TaNbCN [Cm, monoclinic], (010) surface, 6.0 Å thick by r2SCAN → calculated band gap 0.0 eV
InGa4As5 [R3m, rhombohedral] by PBEsol → lattice constant a 4.063 Å, lattice constant c 49.85 Å
Ga4AlSb5 [Imm2, orthorhombic] by PET-MAD-S 1.6 (machine-learned potential) → bulk modulus 49 GPa
SnSiO4 [P21, monoclinic], (100) surface, 9.3 Å thick by PBE+D3(BJ) (remark: doubtful: it includes the strain energy of another functional's geometry) → surface energy 0.4 J/m2
Cu2CdSnO4 [C2/m] by MACE-MPA-0 (machine-learned potential) (remark: without LO-TO splitting) → highest zone-center phonon 586 cm-1
anti-CdI2-type Ta2C by PBE (remark: doubtful: it includes the strain energy of another functional's geometry) → formation energy -0.6 eV/atom [experiment: formation enthalpy = -200.4 kJ/mol, or -0.6924 eV/atom (powder, 298 K, torsion-effusion CO equilibrium pressures at 1740-1900 K)]
Ni [Fm-3m, cubic], (111) surface, 7.9 Å thick by PET-OMat-S (machine-learned potential) → surface energy 2.0 J/m2 [experiment: Ni (Fm-3m): mean surface energy = 1.73 J/m²]
Bi2Sb2Se3TeS2 [Pm, monoclinic] by PBE+D3(BJ) → calculated smallest direct gap 0.221 eV
Sn2S3Te [Imm2, orthorhombic], (110) surface, 16.3 Å thick by PBE → surface energy 0.2 J/m2
TaWN2 [Imm2, orthorhombic], (100) surface, 7.3 Å thick by PBE → mean distance to the nearest neighbour 2.134 Å, distance between the film's outermost nuclei 5.696 Å, shortest distance between two atoms 2.068 Å
Nb8C5N [Cmmm] by PET-OMAD-S (machine-learned potential) → formation energy -0.7 eV/atom
Al2In2P2AsSb [Pmm2] by PET-OMat-S (machine-learned potential) → longitudinal speed of sound in a polycrystal 4.819 km/s, transverse speed of sound in a polycrystal 2.698 km/s, elastic Debye temperature 300.5 K